DFT results

Compound; Space group; Method; Remark; Highest optical phonon frequency at Γ [cm⁻¹]; lab value
Na₂BiSbS₄; P2/m, No. 10; DFT-r2SCAN; without LO-TO splitting; 261; -
PbAl₂O₄ (lead aluminate); Ama2, No. 40; DFT-r2SCAN; without LO-TO splitting; 865; -
Ca₂ReO₅(CN); P1, No. 1; r2SCAN+rVV10; without LO-TO splitting; 2145; -
TlScS2; P63/mmc; DFT-r2SCAN; without LO-TO splitting; 367; -
potassium platinum telluride K₂PtTe; Cmcm, No. 63; r2SCAN+rVV10; without LO-TO splitting; 184; -
KAgCl₂ (potassium dichloroargentate); R3̄m, No. 166; DFT-r2SCAN; without LO-TO splitting; 180; -
Ga₂B₄O₉; C2/m, No. 12; DFT-r2SCAN; without LO-TO splitting; 1476; -
Li₂SiF₆ (lithium hexafluorosilicate); P312, No. 149; DFT-r2SCAN; without LO-TO splitting; 721; -
K2Li2Be3F10; P21212; r2SCAN+rVV10; without LO-TO splitting; 965; -
rubidium titanium nitride RbTi₂N₃; P3̄m1, No. 164; DFT-PBEsol; without LO-TO splitting; 659; -
CsTlCO3; P3m1; DFT-r2SCAN; without LO-TO splitting; 1390; -
CsAlMo2O8; P-3m1; DFT-r2SCAN; without LO-TO splitting; 1015; -
CsRb(BF₄)₂; R3̄m, No. 166; DFT-r2SCAN; without LO-TO splitting; 1109; -
cesium vanadium tungsten oxide CsVWO₆; C2, No. 5; DFT-r2SCAN; without LO-TO splitting; 972; -
Bi₃Te₂Cl₁₀; P1̄, No. 2; r2SCAN+rVV10; without LO-TO splitting; 309; -
LiTmO₂ (lithium thulium oxide); P2₁/c, No. 14; DFT-r2SCAN; without LO-TO splitting; 668; -
lead bismuth mercury fluoride PbBiHg₂F₇; P1, No. 1; DFT-HSE06; without LO-TO splitting; 441; -
monazite-type thorium silicate; -; DFT-r2SCAN; without LO-TO splitting; 989; -
MgGaF5; C2221; r2SCAN+rVV10; without LO-TO splitting; 627; -
Hf(CN₂)₂ (hafnium carbodiimide); Pn3̄m, No. 224; r2SCAN+rVV10; without LO-TO splitting; 2298; -
rubidium cadmium scandium selenide RbCdScSe₃; Cmcm, No. 63; DFT-PBEsol; without LO-TO splitting; 247; -
ScP2O6F; I-42d; DFT-r2SCAN; without LO-TO splitting; 1335; -
brannerite-type magnesium metavanadate; C2/m, No. 12; r2SCAN+rVV10; without LO-TO splitting; 947; highest zone-centre phonon = 922 cm⁻¹ (monoclinic brannerite-type, powder, 300 K, Raman)
LiSCN (lithium thiocyanate); C2/m, No. 12; DFT-r2SCAN; without LO-TO splitting; 2110; -